Formula	Symmetry	System	Functional	Remark	Result	measured
mullite-type Bi2Al4O9	-	Ru incorporated on the Bi sublattice (Ru_Bi), 1 in 4	r²SCAN+rVV10	-	net spin moment of the cell 1 μB; largest spin moment on one atom 0.655 μB	-
CsK2CdF5	No. 71	-	DFT (LDA)	doubtful: it includes the strain energy of another functional's geometry	formation energy -2.72 eV/atom	-
Ta2Ru	P4/mmm	(110) surface, 4.5 Å film	DFT-HSE06	doubtful	density of states within about 0.2 eV of the Fermi level 0.757 states/eV per atom	-
ordered W0.8Mo0.2C	No. 187	O incorporated on the C sublattice (O_C) (site 1 of 3), 2.86% O	DFT-r2SCAN	-	lattice constant a 2.911 Å; lattice constant c 14.17 Å; mean distance from the doped site to its 6 nearest neighbours 2.233 Å; change in volume per atom 0.018 %	-
Pt2Co3Ni2Al7	No. 10	-	r²SCAN+SOC	-	net magnetic moment 0.25 μB/atom	-
HgZn4S2Te3	No. 8	-	DFT-HSE06	-	volume 26.1 Å³/atom	-
Sr2CuCrO3S (100) surface	No. 129	9.7 Å film	DFT-PBEsol	-	ionization energy 2.53 eV	-
CdZn4S5	Cm	neutral Cd interstitial, 30-atom cell	WC	-	computed widest gap near the Fermi level 0.973 eV; computed gap between filled and empty levels 0.802 eV	CdZn4S5 (alloy, F-43m): band gap = 3.25 eV (film, 190 nm, optical absorption)